DFT results

With r2SCAN+rVV10, we obtain for SrGaSbO (space group P63mc) a mean atomic volume of 23.4 Å3/atom.

Calculations on Na2Pb2TeSe2 (space group R-3m) with r2SCAN+rVV10 yield a theoretical lowest direct bandgap of 1.59 eV.

With r2SCAN+U, we obtain for Fe5Cs4Ge7O24 (space group P-1) a total magnetic moment per atom of 0.00 Bohr magnetons per atom.

With r²SCAN, we obtain for GaPt (space group P4/mmm) a calculated density of 14.81 g/cc, an E_coh of 4.75 eV per atom and a total density of states (TDOS) at EF of 0.379 per eV per atom.

Calculations on the (11-22) surface of Ir3Zr5C (space group P63/mcm) with r²SCAN yield a specific surface energy of 1.82 J/m².

Calculations on cubic barium stannate with B3LYP yield a total magnetic moment per atom of 0.00 Bohr magnetons per atom.

Calculations on a helium interstitial defect in Nb3Sc6C8 (space group P-1) with r²SCAN yield a binding energy of a single interstitial He atom of -0.67 eV, a change in cell volume induced by one extra helium atom of 3.4 Å3 and a total magnetic moment of the cell with one extra He atom relative to the pristine cell of -0.64 μB.

With r²SCAN, we obtain for GdBi11O12(CO3)(SO3)5 (space group P1) a bulk modulus B0 of 57 GPa.

With PBE0, we obtain for Zr7GdO15F (space group P1) (remark: the magnetic order is undecided) a total magnetic moment per atom of 0.29 Bohr magnetons per atom.

Calculations on HgAl2S4 (space group P-42c) with an optimally tuned hybrid (PBE-based) yield a SR exact-exchange weight from optimal tuning of 33.1 % and a spread of the Wannier function used for tuning of 1.93 Å².

Calculations on the (10-11) surface of PtCu (space group P-6m2) with GGA-PBEsol yield a specific surface energy of 1.97 J/m².

Calculations on the (0001) surface of AlSCl (space group P-3m1) with r2SCAN+rVV10 yield a specific surface energy of 0.10 J/m².

With r²SCAN, we obtain for bcc barium a mean atomic volume of 65.0 Å3/atom. Measurements on it find a volume of 62.50 Å³/atom (5 K, diffraction).

Calculations on BCN (space group Pm) with HSE06 yield a theoretical lowest direct bandgap of 1.01 eV.

With r²SCAN, we obtain for CuSrSb (space group P63/mmc) a bulk modulus B0 of 53 GPa.

With r²SCAN, we obtain for RhPd2Te3 (space group Pnma) a modulus of rigidity of 24 GPa and a Young's modulus E of 68 GPa.

Calculations on the (001) surface of LuHf2CN5 (space group C2/m) with r²SCAN yield a specific surface energy of 0.61 J/m².

Calculations on Ir2Cr3KS8 (space group C2/m) with r²SCAN yield a bulk modulus B0 of 65 GPa.

Calculations on CaLa2ZrO6 (space group P21/c) with HSE06 yield a theoretical lowest direct bandgap of 6.20 eV, a calculated density of 5.77 g/cc and a decomposition energy ΔEd (compound minus competing phases) of 6 meV per atom.

Calculations on ordered Ga0.5Al1.5O3 (space group Ia-3) with r²SCAN yield a modulus of rigidity of 127 GPa and a Young's modulus E of 323 GPa.

Calculations on Sc2GeN2 (space group P4/nmm) with r²SCAN yield a mean atomic volume of 13.7 Å3/atom.

Calculations on monoclinic InSe (space group C2/m) with r2SCAN+rVV10 yield an enthalpy of formation of -0.64 eV per atom. Measurements on InSe (R3m) find a formation enthalpy of -118 kJ/mol (at 298 K).

With r2SCAN+rVV10, we obtain for Nb2GdO6 (space group P-1) a modulus of rigidity of 56 GPa and a Young's modulus E of 147 GPa.

Calculations on MgSe (magnesium selenide) (space group Cmcm) with r²SCAN yield a calculated density of 3.98 g/cc, a decomposition energy ΔEd (compound minus competing phases) of 52 meV per atom and an E_coh of 3.54 eV per atom. In experiments on MgSe (phase not stated), the density is 4.21 g/cm³ and the cohesive energy is 662 kJ/mol (heats of formation).

Calculations on WC-type molybdenum mononitride with GGA-PBEsol yield a total magnetic moment per atom of 0.00 Bohr magnetons per atom.

With HSE06+D3, we obtain for IrMn15O48Cl16 (space group Pm) a maximum local moment m_max of 0.45 μB and a saturation magnetization of 0.02 T.

Calculations on Gd2Ba2O5 (space group P4mm) with r2SCAN+rVV10 yield a total magnetic moment per atom of 0.00 Bohr magnetons per atom.

Calculations on SnMg15Te16 (space group I-43m) with G0W0 with spin-orbit coupling yield a theoretical Eg of 2.63 eV.

Calculations on the (110) surface of AlRe2Mo (space group Fm-3m) with r²SCAN yield an electron work function of 4.93 eV.

With r2SCAN+rVV10, we obtain for the (001) surface of Rb4Cd2WO2F10 (space group Pm) a specific surface energy of 0.39 J/m².

Calculations on a hafnium-for-boron substitution in Zn2BPN4 (space group Pc) with r2SCAN, against HSE06's band edges yield an EC − ED of 0.84 eV, an acceptor ionisation energy (EA − EV) of 4.60 eV and a depth ΔE of the deepest defect level from the closer of Ec and Ev of 0.84 eV.

With r²SCAN, we obtain for Nb9Rb4O16 (space group Cm) a calculated density of 5.78 g/cc, a decomposition energy ΔEd (compound minus competing phases) of 45 meV per atom, an E_coh of 6.13 eV per atom and a total density of states (TDOS) at EF of 0.14 per eV per atom.